Computed values

We ran PBEsol on rhombohedral lanthanum aluminate and found that its incompressibility is 195 GPa. Experiment gives it a bulk modulus of 195.8 GPa (average of Carpenter et al.'s measured elastic constants).
When C2H4O2SSe (Pc, monoclinic) (-3% uniaxial strain along [010]) is calculated with HSE06+D3, the unit-cell edge length a is 5.714 Å, the unit cell dimension b is 5.247 Å, the cell parameter along the c axis is 8.974 Å, the ρ_calc is 2.409 g/cc, the average nearest-neighbour interatomic distance is 1.277 Å and the min. O–1NN distance is 1.431 Å. Measurements on C2H4O2SSe (Pc) find a = 5.62, b = 5.429 Å (single crystal, 173 K, single-crystal X-ray diffraction, on the paper's own axes).
When CuHfF6 (R-3, rhombohedral) is calculated with PBEsol+DMFT, the calculated band gap is 6.46 eV.
When C6H4BrNO3 (P21/c) is calculated with HSE06+D3, the calculated smallest valence-to-conduction band gap at the same k-point is 2.463 eV and the hole effective mass (harmonic mean over directions) is 1.586 m_0.